- triclinic TaV₂Ru₃Co₃Pt₃ (P1̄): r2SCAN volume 13.2 Å³/atom
- trigonal ZrHfNb₂N₄ (P3m1): MACE-MPA-0 (machine-learned potential) volume 11.3 Å³/atom
- rhombohedral In₄PAs₂Sb (R3m): GFN1-xTB (tight binding) volume 29.2 Å³/atom
- chi-WCo₃, +3% biaxial strain in the (10-10) plane: HSE06 (remark: doubtful: the cell isn't fully relaxed) volume 12.2 Å³/atom [experiment: unstrained WCo3 (P63/mmc): volume 11.69 Å³/atom (diffraction)]
- B1 ZrC: r2SCAN-L volume 13.1 Å³/atom [experiment: volume 12.98 Å³/atom (298 K, diffraction)]
- monoclinic GaAlS₂Se (Cm), -2.4% uniaxial strain along [010]: r2SCAN volume 22.7 Å³/atom
- rhombohedral LuGaAl₂Se₆ (R3m): PBEsol volume 24.2 Å³/atom
- PtIn2 (Fm-3m): SevenNet-l3i5 (machine-learned potential) volume 22.7 Å³/atom [experiment: volume 21.48 Å³/atom (diffraction)]